{"formula": "As₂I₂MoTa", "sg": "Cm", "case": "2D sheet, 1 layer", "xc": "PBE+D3(BJ)", "calculated band gap [eV]": 0.00}
{"formula": "MgO₂Zn", "sg": "P4/mmm", "xc": "HSE03", "calculated band gap [eV]": 3.17, "lab value": "Mg0.5Zn0.5O (alloy): band gap = 4.5 eV (film, metastable solid solution)"}
{"formula": "SiO2", "sg": "C2221", "case": "(110) surface, 8.8 Å film", "xc": "HSE06@PBE", "calculated band gap [eV]": 4.66, "lab value": "bulk SiO2 (phase not stated): band gap = 9.0 eV (300 K)"}
{"formula": "zinc-blende SnC", "sg": "F-43m", "xc": "GGA-PBEsol", "calculated band gap [eV]": 0.78}
{"formula": "β-N₄Si₃(0001)", "sg": "P6₃/m", "case": "4.4 Å film", "xc": "HSE", "calculated band gap [eV]": 2.46, "lab value": "bulk N4Si3 (Fd-3m): band gap = 4.85 eV (powder, soft X-ray emission and absorption)"}
{"formula": "Se₂SnZn", "sg": "R3m", "xc": "PBEsol+D3", "calculated band gap [eV]": 0.24}
{"formula": "InO₃Sc(112̄0)", "sg": "R3c", "case": "8.2 Å film", "xc": "r²SCAN", "calculated band gap [eV]": 2.56}
{"formula": "O₈SiSnZr₂(100)", "sg": "I4̄m2", "case": "6.8 Å film", "xc": "HSE06@PBE", "calculated band gap [eV]": 4.06}
{"formula": "Ba₂O₆RuSn", "sg": "Fm3̄m", "xc": "r²SCAN+rVV10", "calculated band gap [eV]": 0.00}
{"formula": "LiNaO₆Ta₂", "sg": "R3", "xc": "GW (G0W0 from PBEsol)", "calculated band gap [eV]": 4.92}
{"formula": "O₄TiZr(100)", "sg": "Pmma", "case": "5.8 Å film", "xc": "r²SCAN0", "calculated band gap [eV]": 4.86, "lab value": "bulk O4TiZr (alloy, Pbcn): band gap = 3.65 eV (diffuse reflectance at room temperature)"}
{"formula": "Cs2Pt3S4", "sg": "Fmmm", "xc": "PBE0@PBE", "calculated band gap [eV]": 3.41}
{"formula": "As₃Ga₃In₂Sb₂", "sg": "Cm", "xc": "revTPSS", "calculated band gap [eV]": 0.00}
{"formula": "CdHgSeTe", "sg": "P3m1", "xc": "DFT-LDA", "calculated band gap [eV]": 0.00}
{"formula": "GeO₄Si(100)", "sg": "Pmn2₁", "case": "8.3 Å film", "xc": "HSE06@PBE", "calculated band gap [eV]": 2.97}
{"formula": "STe₃W₂", "sg": "Cm", "xc": "r²SCAN", "calculated band gap [eV]": 0.98}